Simulation summary

In the lab, Pd (Fm-3m) shows a volume of 14.71 Å³/atom (diffraction). According to LDA, palladium has a cell volume per atom of 14.2 Å³/atom.